Simulation summary

1. Ge1 Hf1 O4 (P4/mmm): WC volume 10 Å³ per atom [expt.: Ge1 Hf1 O4 (I41/a): volume 10.34 Å³/atom (diffraction)]